Simulation summary

RPBE predicts that Ag [Fm-3m] has a volume of 18.7 Å³ per atom. In the lab, it shows a volume of 17.05 Å³/atom (293 K, diffraction).
GGA-PBEsol gives In4P2AsSb [Pmm2, #25] a volume of 28.2 Å³ per atom.
MACE-MPA-0 (machine-learned potential) gives Co2AlO4 [Fd-3m] a volume of 10.1 Å³ per atom.
MACE-MPA-0+D3(BJ) (machine-learned potential) gives Y3LuO6 [R3] a volume of 14.3 Å³ per atom.